Simulation summary

| Compound | Space group | System | Theory | Remark | Top optical phonon [cm⁻¹] | measured |
|---|---|---|---|---|---|---|
| BiSb3SeTe5 | R3m, rhombohedral | - | PET-MAD-S 1.6+D3(BJ) (machine-learned potential) | without LO-TO splitting | 186 | - |
| Be4PdZn | F-43m | - | PET-OMat-S (machine-learned potential) | without LO-TO splitting | 766 | - |
| rocksalt ZnO | Fm-3m, cubic | - | PW91 | without LO-TO splitting | 212 | ZnO (P63mc): highest zone-centre phonon = 552 cm⁻¹ (the silent B1 mode, at 10 K, by inelastic neutron scattering, on a single crystal) |
| InGaPAs | R3m | +1% biaxial strain in the (0001) plane, other dimensions held | GFN1-xTB (tight binding) | without LO-TO splitting | 313 | - |
| Y2ScBN4 | P2/m, monoclinic | - | DFT (PBEsol) | without LO-TO splitting | 693 | - |
| Mg3SeTe2 | P6_3mc, hexagonal | - | DFT (PBE) | without LO-TO splitting | 305 | - |
| MnNiC2O6 | R-3 | - | PET-OMat-S (machine-learned potential) | without LO-TO splitting | 1391 | - |
| HfSSe | P-3m1, trigonal | - | PBE+D3(BJ) | without LO-TO splitting | 319 | - |
| rubidium silver fluoride RbAgF3 | Pm-3m, cubic | -0.5% uniaxial deformation along [111] | DFT (r2SCAN) | without LO-TO splitting | 442 | unstrained RbAgF3 (tetragonal distorted perovskite, I4/mcm): highest zone-centre phonon = 477 cm⁻¹ (powder, 300 K, Raman) |
| AgCuAl2 intermetallic | P3m1, trigonal | - | DFT (PBEsol) | without LO-TO splitting | 336 | - |
| GeMo3C3Sn | P3m1 | - | PET-OMat-S (machine-learned potential) | without LO-TO splitting | 674 | - |
| In3GaN3As | P3m1, trigonal | - | DFT (r2SCAN) | without LO-TO splitting | 553 | - |